Simulation summary

Crystal  Symmetry  Case  Method  Remark  Calculated E_gap [eV]  lab value
Ni3Sb  P6_3/mmc, No. 194  -  HSE06  -  0.00  -
Mn5Ir4  I4/mmm, No. 139  at p = 12 GPa  vdW-DF-cx  not the ground state  0.00  -
TaNbS4  P-3m1  -1% biaxial strain in the (0001) plane  HSE12s  -  0.00  -
VAl4  Im-3m  -  SCAN  -  0.00  -
Fe2CoAlC  P4/mmm, No. 123  -  LDA  -  0.00  -
NiSn4  P3_121, No. 152  -  r²SCAN+rVV10  -  0.00  -
La2Pd2Au3  C2/m, No. 12  +1.5% equibiaxial strain in (010)  PBEsol+DMFT  -  0.00  -
YNiCuZn  R3m  -1% uniaxial strain along [11-20]  optB88-vdW  -  0.00  -
Zr2AlB  R-3m, No. 166  -  r2SCAN  -  0.00  -
HfAu4Ag  C2/m, No. 12  -  HISS  -  0.00  -
SrCuTeO6  P-31m  -  PBEsol+DMFT  -  0.00  -
Al4Bi2SeS  I-4m2, No. 119  -  r2SCAN  -  0.00  -
Se2S  P2_1, No. 4  -  DD-r²SCANH  -  2.32  -
HfPt3Si4  Pm  -  vdW-DF-cx  -  0.00  -
Sn2Ta2SSe7  P3m1, No. 156  -0.8% equibiaxial strain in (0001)  LDA  -  0.00  -
WMo2S6  P-6m2, No. 187  -  LDA  -  0.90  -
strontium aluminate  P2_1, No. 4  -0.5% equibiaxial strain in (010)  revM11  -  11.45  unstrained SrAl2O4 (P21): band gap 6.5 eV
ZrTa5C4  P3m1, No. 156  -  PBEsol  -  0.00  -
TaV5  P-3m1  -  HSE06  -  0.00  -
CuCr2Te4  Fd-3m, No. 227  AFM ↑↑↓↓  PBEsol  -  0.00  -
scandium(III) sulfide  Fddd, No. 70  +0.8% uniaxial strain parallel to [001]  r2SCAN  -  1.36  unstrained Sc2S3 (Fddd): band gap 2.8 eV
AsOF  Cc, No. 9  +3% equibiaxial strain in (100)  r2SCAN  -  4.68  -
Pb3CdSSe3  Imm2, No. 44  -1% uniaxial strain parallel to [100]  M06-SX  -  1.37  -
selenium monosulfide  C2, No. 5  -  HSE06+D3(BJ)  -  2.45  -